DFT results

Experiment gives Bi2Se2Te (alloy, R-3m) a band gap of 0.25 eV (ARPES at 10-80 K). When skippenite (Bi2Se2Te) (R-3m) is calculated with HSE06@PBE, the calculated E_g^dir is 0.992 eV. When ordered In0.5Al0.5Sb (Cm) ((010) plane strained biaxially by +0.75%) is calculated with HSE06@PBE, the calculated E_g^dir is 1.040 eV. We ran PBE+D4 on LiPO2H2 (C2/m) and found that its calculated E_g^dir is 5.395 eV. We ran rSCAN on Ba2ZrTiO6 (Amm2) and found that its calculated E_g^dir is 3.500 eV.